Computed values

| crystal | symmetry | case | experiment | method | result |
|---|---|---|---|---|---|
| CoNi2Si6 | Immm | +2% uniaxial strain along [010] | - | DFT-r2SCAN | lattice constant a 3.751 Å; lattice constant b 5.441 Å; lattice constant c 11.26 Å; density 4.984 g/cm³; mean distance to the nearest neighbour 2.305 Å; shortest distance from Co to its first shell of neighbours 2.298 Å |
| B2CrIrV | No. 63 | - | - | DFT-PBE | lattice constant a 2.944 Å; lattice constant b 10.11 Å; lattice constant c 13.48 Å |
| Al2N7Sc5 | No. 166 | biaxial ε∥ = +1%, (0001) plane | - | DFT-PBE | lattice constant a 3.145 Å; lattice constant c 53.14 Å; density 4.123 g/cm³; mean distance to the nearest neighbour 2.205 Å; shortest distance from N to its first shell of neighbours 2.136 Å; longest distance from N to its first shell of neighbours 2.242 Å |
| LaAlGe | I41md | - | a = 4.336, c = 14.828 Å (diffraction) | DFT-r2SCAN | lattice constant a 4.377 Å; lattice constant c 14.76 Å; density 5.601 g/cm³; mean distance to the nearest neighbour 2.739 Å |
| HfN4Ti3 | No. 123 | biaxial ε∥ = -1%, (001) plane | - | DFT-PBE | lattice constant a 3.044 Å; lattice constant c 8.696 Å; density 7.790 g/cm³; mean distance to the nearest neighbour 2.107 Å; shortest distance from Hf to its first shell of neighbours 2.153 Å; longest distance from Hf to its first shell of neighbours 2.217 Å |
| KNa4CoO4 | Pmn21 | - | - | PBE+U | lattice constant a 8.191 Å; lattice constant b 6.060 Å; lattice constant c 6.039 Å |
| molybdenum sulfide selenide | No. 164 | biaxial ε∥ = -1.6%, (0001) plane | - | r2SCAN+D3(BJ) | lattice constant a 3.181 Å; lattice constant c 25.51 Å; density 6.149 g/cm³; mean distance to the nearest neighbour 2.453 Å; shortest distance from S to its first shell of neighbours 2.403 Å; longest distance from S to its first shell of neighbours 2.404 Å |
| NaAg2PS4 | I-42m | -1.2% uniaxial strain along [001] | - | DFT (LDA) | lattice constant a 5.994 Å; lattice constant c 9.266 Å; density 3.969 g/cm³; mean distance to the nearest neighbour 2.244 Å; shortest distance from S to its first shell of neighbours 2.052 Å; longest distance from S to its first shell of neighbours 2.052 Å |
| cadmium metastannate | No. 155 | - | CdSnO3 (perovskite type, Pnma): density 7.615 g/cm³ (X-ray cell volume) | DFT-PBE | lattice constant a 5.652 Å; lattice constant c 14.63 Å; density 6.871 g/cm³; mean distance to the nearest neighbour 2.139 Å; shortest distance from Cd to its first shell of neighbours 2.226 Å; longest distance from Cd to its first shell of neighbours 2.512 Å |
| Cu2SiTe4Zn | No. 121 | P = 4 GPa | Cu2SiTe4Zn (stannite, I-42m) at ambient pressure: density 5.77 g/cm³ (300 K, X-ray); Cu2SiTe4Zn (tetragonal, I-42m) at ambient pressure: a = 5.98, c = 11.78 Å | DFT-PBEsol | lattice constant a 5.829 Å; lattice constant c 11.56 Å; density 6.179 g/cm³; mean distance to the nearest neighbour 2.499 Å; mean distance from the Zn site to its 4 nearest neighbours 2.595 Å |
| HfO8Ti2Zr | No. 6 | [001] axis strained uniaxially by +2% | - | DFT-PBEsol | lattice constant a 6.151 Å; lattice constant b 3.870 Å; lattice constant c 9.443 Å; density 3.645 g/cm³; mean distance to the nearest neighbour 1.886 Å; shortest distance from Zr to its first shell of neighbours 1.963 Å |
| CdI2-type titanium ditelluride | - | [1-100] axis strained uniaxially by -1.2% | unstrained TiTe2 (P-3m1): density 6.24 g/cm³; unstrained TiTe2 (hexagonal, P-3m1): a = 3.77, c = 6.49 Å | PBE+D3(BJ) | lattice constant a 3.666 Å; lattice constant c 6.388 Å; density 6.719 g/cm³; mean distance to the nearest neighbour 2.739 Å; shortest distance from Ti to its first shell of neighbours 2.739 Å; longest distance from Ti to its first shell of neighbours 2.748 Å |
| Ga2Se3TeTl2 | No. 156 | [11-20] axis strained uniaxially by -1.2% | - | PBE+D3(BJ) | lattice constant a 4.022 Å; lattice constant c 16.40 Å; density 6.649 g/cm³; mean distance to the nearest neighbour 2.640 Å; shortest distance from Tl to its first shell of neighbours 2.709 Å; longest distance from Tl to its first shell of neighbours 2.867 Å |
| CN2TaZr2 | No. 156 | P = 6 GPa | - | DFT-PBE | lattice constant a 3.206 Å; lattice constant c 7.834 Å; density 9.605 g/cm³; mean distance to the nearest neighbour 2.246 Å; mean distance from the Ta site to its 6 nearest neighbours 2.227 Å |
| S3Se4Sn4Te | No. 156 | [0001] axis strained uniaxially by +3% | - | r2SCAN+D3(BJ) | lattice constant a 3.784 Å; lattice constant c 25.55 Å; density 5.317 g/cm³; mean distance to the nearest neighbour 2.673 Å; shortest distance from S to its first shell of neighbours 2.610 Å; longest distance from S to its first shell of neighbours 2.613 Å |
| Al2GaSb3 | No. 119 | [001] axis strained uniaxially by -0.5% | - | DFT-PBEsol | lattice constant a 4.363 Å; lattice constant c 18.31 Å; density 4.660 g/cm³; mean distance to the nearest neighbour 2.660 Å; shortest distance from Al to its first shell of neighbours 2.665 Å; longest distance from Al to its first shell of neighbours 2.667 Å |
| Ba2O6SnTi | No. 123 | - | - | DFT-PBEsol | lattice constant a 5.716 Å; lattice constant c 4.062 Å; density 6.722 g/cm³; mean distance to the nearest neighbour 2.163 Å; shortest distance from Ti to its first shell of neighbours 1.965 Å; longest distance from Ti to its first shell of neighbours 2.031 Å |
| TaNbW2S4Se4 | P-6m2 | +1.6% biaxial strain in the (0001) plane | - | PBE+D3(BJ) | lattice constant a 3.343 Å; lattice constant c 24.55 Å; density 7.586 g/cm³; mean distance to the nearest neighbour 2.511 Å; shortest distance from Se to its first shell of neighbours 2.546 Å; longest distance from Se to its first shell of neighbours 2.547 Å |
| Ge2SiSn | No. 156 | biaxial ε∥ = -2%, (0001) plane | - | DFT-PBE | lattice constant a 4.075 Å; lattice constant c 6.951 Å; density 4.851 g/cm³; mean distance to the nearest neighbour 2.507 Å; shortest distance from Si to its first shell of neighbours 2.475 Å; longest distance from Si to its first shell of neighbours 2.624 Å |
| rutile-type ruthenium(IV) oxide | - | biaxial ε∥ = +1.2%, (001) plane | unstrained RuO2 (P42/mnm): a = 4.497, c = 3.105 Å (powder), density 7.05 g/cm³ | DFT-PBEsol | lattice constant a 4.522 Å; lattice constant c 3.065 Å; density 7.051 g/cm³; mean distance to the nearest neighbour 1.949 Å; shortest distance from O to its first shell of neighbours 1.949 Å; longest distance from O to its first shell of neighbours 1.977 Å |
| C4GeSi4Sn | No. 160 | - | - | rev-vdW-DF2 | lattice constant a 3.092 Å; lattice constant c 48.62 Å; density 4.354 g/cm³; mean distance to the nearest neighbour 1.986 Å |
| HfO6Sr2Zr | No. 25 | P = 9 GPa | - | DFT-PBEsol | lattice constant a 4.041 Å; lattice constant b 8.090 Å; lattice constant c 4.065 Å; density 6.759 g/cm³; mean distance to the nearest neighbour 2.145 Å; shortest distance from O to its first shell of neighbours 1.989 Å |
| WMoO6 | P4mm | -0.8% biaxial strain in the (001) plane | - | DFT-PBEsol | lattice constant a 5.262 Å; lattice constant c 3.995 Å; density 5.642 g/cm³; mean distance to the nearest neighbour 1.809 Å; longest distance from Mo to its first shell of neighbours 1.880 Å; strain normal to the (001) plane 0.799 % |
| CPbSeSi | No. 160 | P = 2 GPa | - | DFT-r2SCAN | lattice constant a 3.621 Å; lattice constant c 23.97 Å; density 5.973 g/cm³; mean distance to the nearest neighbour 2.056 Å; mean distance from the Se site to its 3 nearest neighbours 2.442 Å |